Formula  Space group  Functional  Result  observed
monoclinic aluminum selenide  Cm, No. 8  DFT-r2SCAN  volume 25 Å³ per atom  Al2Se3 (Cc): volume 24.63 Å³/atom (diffraction)
orthorhombic Fe₁₁BrO₁₆  Pmm2, No. 25  DFT-r2SCAN  lattice constant a 6.010 Å; lattice constant b 6.130 Å; lattice constant c 8.575 Å  -